First-principles data

| Crystal | Space group | Case | Theory | Result | experiment |
|---|---|---|---|---|---|
| tetragonal MgBaK₃Si | P4/nmm | - | PBEsol | formation energy from the elements -0.18 eV per atom | - |
| monoclinic AlSiS₄ | C2/m | - | r²SCAN | formation energy from the elements -0.81 eV per atom | - |
| TaWSe2S2 | P-6m2 | - | PBEsol with the coupling to phonons | electronic specific heat coefficient γ 12.49 mJ/(mol K²) | - |
| orthorhombic Te₂SeO₇ | Pmn2₁ | - | an optimally tuned hybrid with spin-orbit coupling | calculated energy band gap 5.27 eV | - |
| tetragonal TaBaN₂ | P4/nmm | - | r2SCAN+rVV10 | D_calc 8.49 g/cm3; energy relative to the most stable decomposition products 146 meV atom⁻¹; E_coh per atom 6.28 eV per atom; N(EF) 0.55 per eV per atom | - |
| tetragonal HfBa₂S₄ | I4/mmm | - | r2SCAN+rVV10 | splitting between the top two valence bands at the VBM 0.16 eV; minimum energy separation to the next conduction band for states near the CBM 0.93 eV; minimum splitting between the top two valence bands near the VBM 0.08 eV | - |
| orthorhombic ZnPtY | Pnma | - | r2SCAN+rVV10 | cell volume per atom 19.1 A^3/atom | - |
| LaPo | Fm-3m | - | r2SCAN+rVV10 | formation energy from the elements -1.48 eV per atom | - |
| AuScO2 | R-3m | - | HSE06 | high-frequency relative permittivity 5.88; lowest zone-center optical phonon frequency 117 cm-1; maximum zone-center phonon frequency with LO-TO splitting 715 cm-1 | - |
| NaLaZrO4 | Pnma | - | r²SCAN | net magnetic moment μ 0.00 μB/atom | - |
| CsCuCdS2 | I-4m2 | - | r2SCAN+rVV10 | static relative permittivity 35.3 | - |
| trigonal Th₃CO | P3m1 | - | r2SCAN, from the optical spectrum | ħω_p (Drude) 3.37 eV | - |
| tetragonal Al₃Au₃Os₂ | P4/mmm | - | phonons alone in PBEsol, at 300 K | electron mean free path λ (300 K) 9.8 nm | - |
| monoclinic MoInO₄ | C2/m | - | r2SCAN+rVV10 | formation energy from the elements -2.01 eV per atom | - |
| rhombohedral Hf₄CN₂S₂ | R3̄m | wavelength: 633, thickness: 10 | r²SCAN | solar absorptivity of a planar surface 59 %; visible light transmission (VLT) at 10 nm film thickness 62 %; hyperbolic bandwidth 0.65 eV; polarised reflectance contrast ΔR at 633 nm 21 points | - |
| monoclinic TaHg₄Cl₆ | C2/m | - | r2SCAN+rVV10 | formation energy from the elements -1.05 eV per atom | - |
| tetragonal TiPdBa₂O₅ | P4/mmm | - | r2SCAN+rVV10 | net magnetic moment μ 0.00 μB/atom | - |
| trigonal Y₂KPS₂ | P3̄m1 | - | r²SCAN | cell volume per atom 24.9 A^3/atom | - |
| tetragonal MgNaP | P4/nmm | - | r²SCAN | zero-frequency permittivity ε(0) used in polaron modelling 16.0 | - |
| hexagonal KGeAs | P6₃mc | start: r²SCAN | GW (G0W0 from r2SCAN) | calculated energy band gap 1.13 eV | - |
| K2PdPt2Se4 | Fmmm | - | r2SCAN+rVV10, averaged at 300 K | ⟨mh*⟩ 0.67 m_e | - |
| orthorhombic SiH₂ | Pnma | - | r2SCAN+rVV10 | net magnetic moment μ 0.00 μB/atom | - |
| orthorhombic Ce₂SbON | Cmme | - | r²SCAN | cell volume per atom 20.1 A^3/atom | - |
| rhombohedral KZr₂As₃O₁₂ | R3̄c | - | r2SCAN+rVV10 | net magnetic moment μ 0.00 μB/atom | - |
| Tl2TeO3 | P21/c | - | r2SCAN+rVV10 | cell volume per atom 20.1 A^3/atom | Tl2TeO3 (Pban): volume 20.07 Å³/atom (diffraction) |
| LiTlS | P4/nmm | - | r2SCAN+rVV10 | cell volume per atom 21.4 A^3/atom | - |
| rhombohedral RhAg₂TlF₆ | R3 | - | r²SCAN | formation energy from the elements -1.62 eV per atom | - |
| tetragonal PdTa₃Hf₂ | P4/mmm | - | r²SCAN | cell volume per atom 18.6 A^3/atom | - |
| orthorhombic CuRbTe | Pmma | - | r2SCAN+rVV10 | formation energy from the elements -0.63 eV per atom | - |
| CaTh2As3 | Immm | - | phonons alone in r2SCAN, at 300 K | electron MFP at 300 K from r²SCAN 9.7 nm | - |
| cubic Cs₃AlF₆ (caesium hexafluoroaluminate) | Fm3̄m | - | HSE06 | high-frequency relative permittivity 2.14; lowest zone-center optical phonon frequency -39 cm-1; maximum zone-center phonon frequency with LO-TO splitting 611 cm-1 | - |
| 2H-tungsten sulfide selenide | P6₃mc | - | rev-vdW-DF2 | cell volume per atom 19.2 A^3/atom | - |